Computed values

Ta$_2$NiO$_6$ (space group #12) by vdW-DF → highest spin moment of any atom 1.614 μ_B; vs experimental value: Ta2NiO6 (tri-rutile, P42/mnm): ordered moment 1.93 μB (for Ni, 2 K, neutron powder diffraction)
Fr2MoCuI6 (space group Fm-3m), at 0.5 GPa by r2SCAN+rVV10 (remark: not the ground state) → highest spin moment of any atom 2.556 μ_B
FeTlB$_2$O$_6$ (space group #148), at the lattice parameters of InFeB$_2$O$_6$ by r²SCAN → highest spin moment of any atom 4.096 μ_B
GaAgCoSe$_2$S (space group #1) by HSE (remark: not the ground state) → highest spin moment of any atom 2.591 μ_B
FeF$_4$ (space group #65) by HSE (remark: not the ground state) → highest spin moment of any atom 3.333 μ_B
VSeCl (space group #12) by r2SCAN+D3(BJ) (remark: doubtful: it relaxed to a cell whose proportions differ from the given one's by over 8%) → highest spin moment of any atom 1.950 μ_B
β-Co$_2$As$_2$O$_7$ (space group #12) by TM → highest spin moment of any atom 2.687 μ_B
stannite Cu2MnSnS4 (space group I-42m), +1.5% biaxial strain in the (110) plane by r²SCAN → highest spin moment of any atom 4.325 μ_B, strain energy 3.484 meV atom⁻¹, average in-plane stress (σ$_{xx}$ + σ$_{yy}$)/2 (tensile > 0) 1.832 GPa; vs experimental value: unstrained Cu2MnSnS4 (I-42m): ordered moment 4.28 μB (single crystal, for Mn, 2 K, single-crystal neutron diffraction)
CrWCl6 (space group R-3) by HSE (remark: not the ground state) → highest spin moment of any atom 2.699 μ_B
V$_2$CuO$_6$ (space group #2), uniaxial strain ε = -0.5% along [001] by GGA-PBEsol → highest spin moment of any atom 0.561 μ_B, strain energy 0.064 meV atom⁻¹, uniaxial stress (+ tensile, − compressive) -0.307 GPa; vs experimental value: unstrained V2CuO6 (triclinic, P-1): ordered moment 0.7 μB (for Cu, 0 K, powder neutron diffraction with NMR extrapolation)
MnCs$_2$F$_5$ (space group #123) by r2SCAN+rVV10 → highest spin moment of any atom 3.407 μ_B
SnCuF$_6$ (space group #2), -4.5% [010] uniaxial strain, lateral dimensions fixed by GGA-PBEsol → highest spin moment of any atom 0.752 μ_B, strain energy 3.416 meV atom⁻¹, uniaxial stress (+ tensile, − compressive) -1.849 GPa